With PBEsol, we obtain for ClIO2Sc2 in P4mm a calculated band gap of 2.04 eV.

Calculations on fluorine in I4/m with DD-PBE0 yield a calculated band gap of 13.13 eV.

With HSE06, we obtain for Y2ZrP3 in Fmmm a volume per atom of 20.9 Å³ per atom.

Calculations on diindium pentatelluride in I4/m with PET-OMAD-S+D3(BJ) (machine-learned potential) yield a volume per atom of 30.7 Å³ per atom. In experiments on In2Te5 (C2/c), the volume is 35.19 Å³/atom (diffraction).

With r2SCAN, we obtain for MgPb3SnS5 in R3m (-3.6% uniaxial strain along [0001]) a volume per atom of 24.1 Å³ per atom.

With PBEsol, we obtain for Ge2Ni2PdW in P4mm a lowest zone-centre optic mode frequency (negative when imaginary) of 89.35 cm⁻¹.

With HSE06, we obtain for LaAlTa2O8 in Cmmm a volume per atom of 12.4 Å³ per atom.

Calculations on Mo3Ni2 in C2/m with HSE06 yield a lowest zone-centre optic mode frequency (negative when imaginary) of 125.4 cm⁻¹.